{"compound": "chromatite (CaCrO4)", "system": "(110)-oriented surface, slab thickness = 10.4 Å", "method": "B3LYP", "remark": "doubtful", "calculated E_gap [eV]": 3.86}
{"compound": "rhombohedral MnBi2Te4", "space_group": "R-3m", "lab value": "band gap 0.17 eV (single crystal, 30 K, infrared interband onset)", "method": "PBE+D3(BJ)", "calculated E_gap [eV]": 0.29}
{"compound": "monoclinic ZrTiSe3Te", "space_group": "Pm", "system": "sheet, 5 layers thick", "method": "optB86b-vdW", "calculated E_gap [eV]": 0.00}
{"compound": "ZnTe", "space_group": "P63mc", "system": "(10-10) surface, 11.1 Å film", "lab value": "bulk ZnTe (zincblende, F-43m): band gap 2.3 eV", "method": "GLLB-SC", "calculated E_gap [eV]": 2.20}
{"compound": "tetragonal AgHgLi6", "space_group": "P4/mmm", "method": "PBE+D3", "calculated E_gap [eV]": 0.00}
{"compound": "VGeH", "space_group": "P-6m2", "method": "PBE", "calculated E_gap [eV]": 0.00}
{"compound": "BeZnO2", "space_group": "I-42d", "system": "(110) surface, 4.6 Å film", "method": "PBE", "calculated E_gap [eV]": 2.73}
{"compound": "monoclinic YCl3", "space_group": "C2/m", "system": "sheet, 1-layer", "method": "HSE06@PBE", "calculated E_gap [eV]": 6.64}
{"compound": "rock-salt SnSe", "space_group": "Fm-3m", "system": "(110)-oriented surface, slab thickness = 10.5 Å", "lab value": "bulk SnSe (orthorhombic distorted rocksalt): band gap 0.9 eV", "method": "HSE03", "calculated E_gap [eV]": 0.00}
{"compound": "InAlGaAs3", "space_group": "C2221", "method": "HSE06@PBE", "calculated E_gap [eV]": 1.28}
{"compound": "ZrOSe", "space_group": "P213", "system": "(001) surface, 8.7 Å film", "method": "HSE03", "calculated E_gap [eV]": 2.13}
{"compound": "γ-GaSe", "space_group": "R3m", "system": "sheet, 1 layer", "lab value": "GaSe (R3m): band gap 2.3 eV (film, doped, 3 layers, 77 K, Scanning tunnelling spectroscopy)", "method": "PBEsol+D3+SOC", "calculated E_gap [eV]": 2.01}